{"formula": "SrZnO2", "sg": "R-3m", "xc": "DFT (PBEsol)", "volume [Å³/atom]": 13, "lab value": "SrZnO2 (Pnma): volume 13.90 Å³/atom (diffraction)"}
{"formula": "Al3ZnIn2", "sg": "P4/mmm", "xc": "DFT (r2SCAN)", "remark": "doubtful", "DOS within ~0.2 eV of E_F [states/eV per atom]": 0.364}
{"formula": "LiAgF2", "sg": "P63/mmc", "xc": "HLE16", "average electronic part of the relative permittivity": 2.406, "n_∞ (orientational average)": 1.551, "signed birefringence (n_ε − n_ω)": -0.006}
{"formula": "BiSbSe2Te", "sg": "Cm", "xc": "vdW-DF3-opt1", "calculated energy band gap [eV]": 0.2, "lab value": "BiSbSe2Te (phase not stated): band gap 0.3 eV (single crystal, approximate, bulk gap of topological insulator)"}
{"formula": "Sn3NO4F3", "sg": "R3", "xc": "DFT-LDA", "calculated direct gap E_g,dir [eV]": 1.688}
{"formula": "RbTlS5", "sg": "Cm", "xc": "HLE16", "hole effective mass (harmonic mean over directions) [m_e]": 2.491}
{"formula": "SrSn2Br5Cl", "sg": "Cm", "xc": "DFT (r2SCAN)", "lowest ω_opt(Γ) (< 0 if imaginary) [cm-1]": -37.51, "average electronic part of the relative permittivity": 4.082, "n_∞ (orientational average)": 2.020}
{"formula": "Li2MgSnTe4", "sg": "P2/m", "xc": "DFT (r2SCAN)", "remark": "without LO-TO splitting", "highest optical phonon frequency at Γ [cm-1]": 241}
{"formula": "Sr4TeSe3", "sg": "P4/mmm", "xc": "MS-PBEl", "formation energy [eV/atom]": -2.0}
{"formula": "NbVN2", "sg": "Imm2", "xc": "SevenNet-l3i5 (machine-learned potential)", "isotropic shear modulus μ (Hill approximation) [GPa]": 106.6, "Hill Young's modulus E_H [GPa]": 282.7, "Hill-averaged Poisson ratio": 0.326, "longitudinal wave velocity of the polycrystalline aggregate [km/s]": 7.617, "transverse wave speed c_T in a polycrystalline solid [km/s]": 3.869, "θ_D from elastic constants [K]": 598.8}
{"formula": "Ga3AlNSb3", "sg": "Cm", "xc": "DFT (r2SCAN)", "volumetric mass density [g/cm³]": 5.404, "mean nearest-neighbour distance [Å]": 2.288, "lattice parameter a [Å]": 13.37, "b-axis lattice constant [Å]": 4.100, "c-axis length [Å]": 7.023, "conventional-cell β [degrees]": 100.8}
{"formula": "AgHg2AlSe3S", "sg": "Cm", "xc": "DFT (r2SCAN)", "effective mass of electrons [m_e]": 0.08}
{"formula": "Rb2Li3I5", "sg": "C2/m", "xc": "DFT (r2SCAN)", "hole effective mass (harmonic mean over directions) [m_e]": 1.012, "isotropic shear modulus μ (Hill approximation) [GPa]": 6.83, "Hill Young's modulus E_H [GPa]": 17.38, "highest phonon frequency at q = 0 for the cell used in the calculation [cm-1]": 303.4, "Hill-averaged Poisson ratio": 0.273, "longitudinal wave velocity of the polycrystalline aggregate [km/s]": 2.423}
{"formula": "CaZnAuAl", "sg": "Cmc21", "xc": "r2SCAN+SOC", "DOS within ~0.2 eV of E_F [states/eV per atom]": 0.365}
{"formula": "Li2SnSe3", "sg": "Imm2", "xc": "SG4", "volume [Å³/atom]": 25, "lab value": "Li2SnSe3 (Cc): volume 25.08 Å³/atom (173 K, diffraction)"}
{"formula": "CoPt4Ni", "sg": "P4/mmm", "case": "+2.25% uniaxial strain along [100]", "xc": "DFT (r2SCAN)", "lowest ω_opt(Γ) (< 0 if imaginary) [cm-1]": 59.32}